Simulation summary

In the lab, As2GeZn (I-42d) shows a band gap of 1.15 eV (chalcopyrite, 300 K). With LC-ωPBE, we obtain for chalcopyrite As$_2$GeZn (at the r²SCAN equilibrium geometry) a calculated energy band gap of 5.23 eV.
As measured, K2Te (Fm-3m) has a = 8.168 Å (antifluorite). Calculations on cubic K$_2$Te (Fm$\bar{3}$m) with LAK yield an a of 8.178 angstrom.
With HSEsol, we obtain for orthorhombic BaCuHo$_2$O$_5$ (Pnma) an ε$_{inf}$ of 4.27.
In the lab, Cu2GeSe4Zn (I-42m) shows a = 5.61, c = 11.046 Å (diffraction). With DFT (r2SCAN), we obtain for stannite-type Cu$_2$GeSe$_4$Zn an a of 5.580 angstrom and a lattice parameter c of 11.187 angstrom.
In experiments on BrOTi (Pmmn), a = 3.485 Å (short in-plane axis, on the paper's own axes). Calculations on orthorhombic BrOTi (Pmmn) with r²SCAN0 yield an a of 3.514 angstrom, a b lattice parameter of 3.763 angstrom and a lattice parameter c of 8.794 angstrom.
When O5PRbTi (Pna21) is measured, a = 12.995, b = 6.518, c = 10.582 Å (diffraction, on the paper's own axes). Calculations on orthorhombic O$_5$PRbTi (Pna2$_1$) with DFT (LDA) yield an a of 12.794 angstrom, a b lattice parameter of 6.418 angstrom and a lattice parameter c of 10.467 angstrom.
When Hg3S4Tl2 (C2/c) is measured, the optical gap is 2.05 eV (at an unstated temperature). Calculations on monoclinic Hg$_3$S$_4$Tl$_2$ (C2/c) with BEEF-vdW (remark: it relaxed far from the starting structure) yield a calculated energy band gap of 1.74 eV.
In the lab, B6Sr (Pm-3m) shows a band gap of 1.15 eV (cubic hexaboride, single crystal, ARPES). With hybrid DFT (HSE06), we obtain for cubic B$_6$Sr (Pm$\bar{3}$m) a calculated energy band gap of 0.45 eV.
Measurements on ClTl (Pm-3m) find a zone-centre TO phonon of 63 cm⁻¹ (infrared reflectivity oscillator fit). With RPBE, we obtain for cubic ClTl (Pm$\bar{3}$m) (remark: negative for an imaginary frequency, so the structure is unstable in this method; without LO-TO splitting) a maximum zone-center phonon frequency (no LO-TO splitting) of -43 cm^-1.
Experimentally, Nd2O7Zr2 (Fd-3m) has a volume of 13.86 Å³/atom (diffraction). Calculations on cubic Nd$_2$O$_7$Zr$_2$ (Fd$\bar{3}$m) with revPBE+D3 yield a cell volume per atom of 13.9 Å^3/atom.
When Cu3Pt (Pm-3m) is measured, a = 3.68 Å (cP4). With DFT-PBEsol, we obtain for cubic Cu$_3$Pt (Pm$\bar{3}$m) an a of 3.667 angstrom.
In the lab, RbTi2(PO4)3 (R-3c) shows a volume of 12.97 Å³/atom (295 K, diffraction). With hybrid DFT (HSE06), we obtain for RbTi2(PO4)3 (R-3c) a cell volume per atom of 13.1 Å^3/atom.